r²SCAN+rVV10 predicts that AlAsGa2P2 in P3m1, #156 (remark: doubtful: it includes the strain energy of another functional's geometry) has a formation energy of -0.53 eV per atom. DFT-PBE predicts that cubic potassium zinc trifluoride has a formation energy of -2.59 eV per atom. DFT-PBE gives AuCu3-type YSn3 in Pm-3m a formation energy of -0.43 eV per atom. When YSn3 (Pm-3m) is measured, the formation enthalpy is -209.2 kJ/mol (calorimetry). DFT-PBEsol gives Tl3TaSe4 (thallium tantalum selenide) in I-43m, #217 a formation energy of -0.51 eV per atom.